{"formula": "In3Ga2Tl2P7", "sg": "R3m", "xc": "HSE03", "cell volume per atom [Å3/atom]": 25}
{"formula": "MgAgGaSe3", "sg": "Cm", "xc": "optB86b-vdW", "cell volume per atom [Å3/atom]": 26}
{"formula": "InGa2Al", "sg": "R-3m", "xc": "r²SCAN", "cell volume per atom [Å3/atom]": 20}
{"formula": "Y2Sc2Se3S", "sg": "Pm", "xc": "PBEsol", "cell volume per atom [Å3/atom]": 21}
{"formula": "RuPdO4", "sg": "Cmmm", "xc": "HISS", "cell volume per atom [Å3/atom]": 10}
{"formula": "BiNbO4", "sg": "C2/c", "case": "+2% biaxial strain in the (001) plane", "expt.": "unstrained BiNbO4 (P-1): volume 13.55 Å³/atom (diffraction)", "xc": "r²SCAN", "cell volume per atom [Å3/atom]": 13}
{"formula": "Pt4Cu3", "sg": "R3", "xc": "SevenNet-0 (machine-learned potential)", "cell volume per atom [Å3/atom]": 14}
{"formula": "Sn2SeTe", "sg": "Pmmn", "xc": "LDA", "cell volume per atom [Å3/atom]": 28}